DFT results

## Ge3As2Te6 in R3m
r2SCAN+rVV10 results
remark: without LO-TO splitting
highest Γ-point phonon frequency: 203 cm⁻¹

## C6H6Li2O6 in C2/m
r2SCAN+rVV10 results
remark: without LO-TO splitting
highest Γ-point phonon frequency: 3514 cm⁻¹

## VRh3 in Pm-3m
DFT-r2SCAN results
remark: without LO-TO splitting
highest Γ-point phonon frequency: 231 cm⁻¹

## paramelaconite (Cu4O3)
PBEsol+U results
remark: without LO-TO splitting
highest Γ-point phonon frequency: 656 cm⁻¹
experimental value: Cu4O3 (I41/amd): highest zone-centre phonon 651 cm⁻¹ (film, micro-Raman)

## barium hydroxide chloride in Pnma
DFT-r2SCAN results
remark: without LO-TO splitting
highest Γ-point phonon frequency: 3707 cm⁻¹

## Ge3TeSe2 in P3m1
r2SCAN+rVV10 results
remark: without LO-TO splitting
highest Γ-point phonon frequency: 204 cm⁻¹

## Ba2SmInSe5 in Cmc21
r2SCAN+rVV10 results
remark: without LO-TO splitting
highest Γ-point phonon frequency: 247 cm⁻¹

## clinopyroxene cobalt metagermanate
r2SCAN+U results
remark: without LO-TO splitting
highest Γ-point phonon frequency: 818 cm⁻¹

## SrIrV2O8 in P-3m1
DFT-r2SCAN results
remark: has imaginary modes; without LO-TO splitting
highest Γ-point phonon frequency: 965 cm⁻¹

## Ca3Si2P4 in P21/c
DFT-r2SCAN results
remark: without LO-TO splitting
highest Γ-point phonon frequency: 517 cm⁻¹

## ScSi4B18C in C2/m
DFT-r2SCAN results
remark: without LO-TO splitting
highest Γ-point phonon frequency: 1125 cm⁻¹

## Sr3Si2As4 in C2/c
r2SCAN+rVV10 results
remark: without LO-TO splitting
highest Γ-point phonon frequency: 475 cm⁻¹